Simulation summary

When tetragonal Cs4TlI4Cl in No. 79 (+1.6% uniaxial strain along [100]) is calculated with DFT (PBEsol), the volume per atom is 51.0 Å3/atom.

We ran LAK on tetragonal CuAlSnSe4 in No. 82 (+2% biaxial strain in the (001) plane) and found that its volume per atom is 26.9 Å3/atom.

We ran MACE-MPA-0 (machine-learned potential) on orthorhombic ScAl3N4 in No. 38 (at 8 GPa) and found that its volume per atom is 11.2 Å3/atom.

We ran PET-MAD-S 1.6 (machine-learned potential) on trigonal Cd7HgS8 in No. 156 and found that its volume per atom is 25.5 Å3/atom.

When Cu2SiTe3 in Cm is calculated with HSE06 hybrid DFT, the volume per atom is 26.3 Å3/atom.

When monoclinic RuCoGa2 in No. 12 is calculated with r2SCAN meta-GGA, the volume per atom is 12.6 Å3/atom.

We ran mBEEF on tetragonal MgCdZn2S4 in No. 111 (+2% biaxial strain in the (001) plane) and found that its volume per atom is 22.3 Å3/atom.

We ran r2SCAN meta-GGA on triclinic BeAg2PbTe3Se in No. 1 and found that its volume per atom is 29.6 Å3/atom.

When cubic InAl3As4 in No. 215 (+0.8% uniaxial strain along [001]) is calculated with r2SCAN meta-GGA, the volume per atom is 24.2 Å3/atom.

We ran rigid-ion Morse (force field) on Ba3Ti2O7 in Fmm2 (at 5 GPa) and found that its volume per atom is 13.8 Å3/atom.

We ran PET-OMat-S (machine-learned potential) on monoclinic Y4Hf3ZrBi4 in No. 12 and found that its volume per atom is 26.4 Å3/atom.

When tetragonal Ti2AlCu in No. 123 is calculated with HSE06 hybrid DFT, the volume per atom is 15.1 Å3/atom.

We ran HISS on tetragonal NbMo4Pt2Cu in No. 115 and found that its volume per atom is 15.0 Å3/atom.

We ran HSE06+D3(BJ) on monoclinic NbTeS4 in No. 12 and found that its volume per atom is 20.7 Å3/atom.

We ran HISS on orthorhombic NbMoPt4 in No. 47 and found that its volume per atom is 15.1 Å3/atom.

We ran HISS on orthorhombic BiAsO4 in No. 60 and found that its volume per atom is 12.9 Å3/atom. When BiAsO4 (P21/c) is measured, the volume is 13.35 Å³/atom (diffraction).